Calculated properties

| compound | symmetry | case | method | remark | result | experiment |
|---|---|---|---|---|---|---|
| Ti3O3N2 | Cmcm | - | HSE06+D3 | - | total magnetic moment per atom 0.0 μ_B/atom | - |
| tetragonal thallium monoselenide | No. 140 | (110)-oriented surface | r2SCAN+rVV10 | - | surface energy σ 0.3 J m⁻² | - |
| GdSbTe3 | No. 160 | - | HSE06 hybrid DFT | - | calculated E_gap 1.2 eV | - |
| Mn2Pd5Cu | No. 65 | (100)-oriented surface | r2SCAN meta-GGA | - | surface energy σ 1.7 J m⁻² | - |
| ordered GeSe0.5S0.5 | No. 11 | - | strained cells' levels (r2SCAN, without spin-orbit coupling) | - | deformation potential constant for holes 2.8 eV | - |
| Ag2HgSnTeSe3 | No. 8 | - | r2SCAN meta-GGA | - | ρ 6.33 g/cm³; formation energy with respect to competing phases 12 meV per atom; cohesive energy 2.67 eV per atom | - |
| MnAs2S4 | No. 12 | - | HSE06 hybrid DFT | - | calculated E_gap 1.6 eV | - |
| PtTeCl2 | P-1 | - | HSE06, with r2SCAN's spin-orbit correction | - | calculated absorber energy bandgap (Eg) in the photodiode 1.78 eV | - |
| V4GaC3 | No. 194 | - | linear response in r2SCAN | - | EPC constant λ 0.22 | - |
| PrPtIn | No. 189 | - | Meep, on r2SCAN | - | wire-grid extinction ratio (ER) at λ = 365 nm 31.1 dB; transmission of the wire grid at 365 nm 66 % | - |
| RaAg2MnV2O8 | No. 147 | - | r2SCAN+U | without scattering by spins | lattice thermal conductivity along the a axis at 300 K from the Boltzmann transport equation with r2SCAN+U 0.94 W/(m·K); r2SCAN+U phonon thermal conductivity in the b direction at 300 K from the Boltzmann transport equation 0.94 W/(m·K); c-axis lattice thermal conductivity at 300 K from the Boltzmann transport equation with r2SCAN+U 0.83 W/(m·K); phonon thermal conductivity κph in the direction where it is highest, from the Boltzmann equation with r2SCAN+U at 300 K 0.94 W/(m·K); average κL at 300 K without isotope scattering (r2SCAN+U, phonon BTE) 0.91 W/(m·K) | - |
| BaSnS3 | No. 62 | - | Boltzmann equation in r2SCAN+rVV10 | - | coherence fraction κC/(κP + κC) at 300 K from r2SCAN BTE calculations 7.00 %; r2SCAN Boltzmann-transport lattice thermal conductivity anisotropy (highest/lowest direction) at 300 K 1.81; r2SCAN BTE phonon thermal conductivity κph in the direction of poorest heat conduction at 300 K 2.12 W/(m·K); r2SCAN BTE mode-averaged phonon linewidth normalized by frequency at 300 K 2.20 %; orientation-averaged phonon thermal conductivity at 300 K from r²SCAN Boltzmann transport calculations 2.75 W/(m·K) | - |
| Ni4CuAl3 | No. 65 | - | r2SCAN meta-GGA | - | average volume per atom 11 Å³/atom | - |
| PrRh6Ge4 | P-6m2 | - | r2SCAN meta-GGA | - | formation energy from the elements -0.8 eV per atom | - |
| Nd2O3 | P-3m1 | - | G0W0 from r2SCAN | 4f levels left out | calculated minimum direct G0W0 band gap without excitonic effects 6.20 eV | - |
| CaGeSe2 | No. 6 | - | r2SCAN+rVV10 | - | lattice thermal conductivity κa at 300 K from r2SCAN BTE calculations 3.85 W/(m·K); κL along b at 300 K (r2SCAN, phonon BTE) 5.63 W/(m·K); κL along c at 300 K (r2SCAN-BTE) 3.85 W/(m·K); mean free path above which phonons carry half of the heat at 300 K (Boltzmann transport, r²SCAN) 13.9 nm; isotope-pure κph at T = 300 K, averaged over directions (BTE, r2SCAN) 4.56 W/(m·K); relative weight of four-phonon processes in the scattering of heat-conducting phonons at 300 K (r2SCAN Boltzmann transport) 9.1 % | - |
| TaFeSi | No. 62 | - | r2SCAN+rVV10 | - | total magnetic moment per atom 0.0 μ_B/atom | - |
| Sr4In2N | No. 141 | - | r2SCAN meta-GGA | - | ρ 4.69 g/cm³; formation energy with respect to competing phases -24 meV per atom; cohesive energy 3.04 eV per atom; electronic DOS g(EF) 0.42 per eV per atom | density = 4.69 g/cm³ (tetragonal, calculated from X-ray cell) |
| Sr2In2S5 | No. 164 | - | HSE06 hybrid DFT | - | calculated direct band gap 1.39 eV | - |
| Cu2InS3 | No. 43 | (111)-oriented surface | r2SCAN meta-GGA | - | surface energy σ 0.5 J m⁻² | - |
| chalcopyrite CuBS2 | - | temperature: 600, carriers: holes, doping: 19 | AMSET, without screening, in r2SCAN with spin-orbit coupling | - | hole mobility at 600 K (AMSET) 21 cm²/(V s); p-type Seebeck coefficient S (10¹⁹ cm⁻³, 600 K, AMSET) 553 uV/K; maximum p-type power factor at 600 K from AMSET 34.1 μW/(cm K²) | - |
| Ag3HfTe4 | No. 215 | - | r2SCAN meta-GGA | - | mean free path above which phonons carry half of the heat at 300 K (Boltzmann transport, r²SCAN) 36.2 nm; relative weight of four-phonon processes in the scattering of heat-conducting phonons at 300 K (r2SCAN Boltzmann transport) 24.5 % | - |
| LuMgCrS4 | Imma | - | r2SCAN meta-GGA | - | mean free path above which phonons carry half of the heat at 300 K (Boltzmann transport, r²SCAN) 153.7 nm; relative weight of four-phonon processes in the scattering of heat-conducting phonons at 300 K (r2SCAN Boltzmann transport) 7.2 % | - |
| chalcopyrite NaPN2 | - | - | PBEsol, with HSE06's band energies | - | relative contribution of acoustic modes to the resistivity of holes, to the nearest 5% 20 %; τm (holes) 6 fs; hole mobility parallel to the c axis of a uniaxial crystal 5 cm²/(V s); hole mobility along the highest-mobility axis (full matrix elements) 5 cm²/(V s); magnitude of the thermoelectric power α for hole doping of 10¹⁸ cm⁻³ within that model 720 uV/K; density of states effective mass m*d of holes from HSE06 bands 7.07 m_0 | - |
| double perovskite LiPr2OsO6 | - | - | r2SCAN meta-GGA | without scattering by spins | lattice thermal conductivity κa at 300 K from r2SCAN BTE calculations 3.77 W/(m·K); κL along b at 300 K (r2SCAN, phonon BTE) 2.81 W/(m·K); κL along c at 300 K (r2SCAN-BTE) 4.07 W/(m·K); isotope-pure κph at T = 300 K, averaged over directions (BTE, r2SCAN) 3.70 W/(m·K); largest principal value of the r2SCAN BTE lattice thermal conductivity tensor at 300 K 4.55 W/(m·K) | - |
| chalcopyrite CuGaS2 | I-42d | temperature: 300 | Boltzmann equation in PBEsol | - | mean κL at 300 K (BTE, PBEsol) 14.81 W/(m·K); smallest principal value of the PBEsol BTE lattice thermal conductivity tensor at 300 K 14.45 W/(m·K); lattice thermal conductivity anisotropy κ_max/κ_min at 300 K (PBEsol, BTE) 1.07; PBEsol-BTE average phonon linewidth normalized by frequency at 300 K 1.88 %; relative contribution of phonon coherences to the lattice thermal conductivity at 300 K (BTE, PBEsol) 1.14 % | thermal conductivity = 9.3 W/(m K) (295 K) |
| Nd2Co2SiC | No. 71 | - | r2SCAN meta-GGA | - | compression modulus 108 GPa | - |
| Co3GaGe2 | P6/mmm | (10-10) surface | r2SCAN meta-GGA | - | surface energy σ 1.7 J m⁻² | - |
| K2VF5 | No. 123 | - | r2SCAN meta-GGA | - | maximum atomic magnetic moment μ_max 1.51 Bohr magnetons; saturation magnetization 0.00 T; magnetic energy difference ΔE = E_other − EFM (lowest-energy other order) -20 meV per magnetic atom | - |
| Fe6CoAl | No. 123 | - | r2SCAN meta-GGA | - | average volume per atom 12 Å³/atom | - |
| ZnFeRhO4 | No. 74 | - | r2SCAN+U, with HSE06's ε∞ | - | static dielectric constant ε0 13 | - |
| rhombohedral dibismuth tritelluride | No. 166 | temperature: 300 | HSE06+D3 | - | lattice thermal conductivity along the c axis at 300 K (BTE, HSE06) 1.47 W/(m·K) | thermal conductivity = 0.007 W/(cm K) (along c, 298 K) |